r2SCAN gives a (110)-oriented surface of pyrite iridium oxide (6.9 Å thick) a density of electronic states g(E) within roughly 0.2 eV on either side of the Fermi level of 0.616 states/eV per atom.

PBEsol predicts that Ca₃MgOF₆ [Pmn2₁, No. 31] has a calculated band gap of 4.8 eV.

PBEsol gives a (100)-oriented surface of AgCu₂Cl₃ [I4̄m2, No. 119] (7.5 Å thick) an average distance from each atom to its closest neighbor of 2.277 Å, a distance between the top and bottom atomic planes of the slab of 6.483 Å and a shortest nearest-neighbor distance of 2.179 Å.

PBE gives a (101̄1)-oriented surface of hcp iron (5.6 Å thick) (remark: doubtful) a density of electronic states g(E) within roughly 0.2 eV on either side of the Fermi level of 2.062 states/eV per atom.

r2SCAN predicts that neutral v_Zr in Zr₆AlSn [Pm3̄, No. 200] (calculated in a cell of 32 atoms) has a density of electronic states g(E) within roughly 0.4 eV on either side of the Fermi level of 1.123 states/eV per atom.

PBEsol gives Pb_In (site 1 of 4) in Au₂In₂SnSb [Pmm2, No. 25] (site fraction 1/8) a unit-cell parameter a of 4.676 Å, a unit-cell edge length b of 4.712 Å, a c-axis length of 13.41 Å, an average distance from the impurity site to the 10 nearest atoms of 3.198 Å and a change in average atomic volume of 1.124 %.

MACE-MPA-0 (machine-learned potential) gives In3AlSb2As2 [Pmm2] an average volume per atom of 31 Å^3/atom.

PW91 predicts that O_N in GaAlNAs [Pmc2₁, No. 26] (with 25% oxygen) has a density of electronic states g(E) within roughly 0.4 eV on either side of the Fermi level of 0.134 states/eV per atom.

GLLB-SC predicts that a nanosheet of Ge₂SSe [Pmc2₁, No. 26] (1-layer-thick film) has a calculated band gap of 2.1 eV. Measurements on bulk Ge2SSe (alloy, Pnma) find a band gap of 1.28 eV (optical absorption).

PBEsol predicts that a neutral N interstitial in GaInN2 [P3m1] (36-atom cell) has a maximum host-atom displacement Δr_max of 0.556 Å.

RPBE predicts that a (110)-oriented surface of L10 AuCu (6.0 Å thick) (remark: doubtful: it includes the strain energy of another functional's geometry) has a γ_surf of 1.2 J/m².

PBEsol predicts that PdNiSi₂ [Pmc2₁, No. 26] has a density of electronic states g(E) within roughly 0.4 eV on either side of the Fermi level of 0.271 states/eV per atom.